CoIr2Si6 (#139) by DFT (PBEsol) → calculated E_gap 0.00 eV
Li2NbBiO6 (#148) by MS2 → calculated E_gap 1.67 eV
Sn2GeSiO8 (#10), under biaxial strain of -2% in the (001) plane by HSE06 hybrid DFT → calculated E_gap 3.60 eV
SC16 GaAs, P = 4 GPa by DFT-LDA → calculated E_gap 0.00 eV; vs lab value: GaAs (phase not stated) at ambient pressure: band gap = 1.42 eV (298 K, direct, intrinsic)
Ge2As2Te5 (P-3m1), -1.2% biaxial strain in the (0001) plane by HSEsol → calculated E_gap 0.62 eV
WMo3S8 (#25) by GW (G₀W₀@PBE) → calculated E_gap 1.34 eV
SnSi11 (#146) by GFN1-xTB (tight binding) → calculated E_gap 0.40 eV
Sr2CaF6 (#71), +3.6% biaxial strain parallel to (001), zero out-of-plane strain by r²SCAN+D3(BJ) → calculated E_gap 7.33 eV
Al2PAs (P3m1), +1.5% uniaxial strain along [11-20] by GW (G₀W₀@PBE) → calculated E_gap 1.90 eV
Ti2HfCN2 (#156), +3% [0001] uniaxial strain by DFT (PBEsol) → calculated E_gap 0.00 eV
NbWSSe3 (#156), +2% biaxial strain parallel to (0001), zero out-of-plane strain by GFN1-xTB (tight binding) (remark: doubtful: it relaxed to a cell whose proportions differ from the given one's by over 8%) → calculated E_gap 0.00 eV
α-PbO2-type SnO2 (Pbcn), -1.5% uniaxial strain along [100] by HSE03 → calculated E_gap 2.85 eV; vs lab value: SnO2 (Pbcn): band gap = 3.74 eV (film, optical transmission)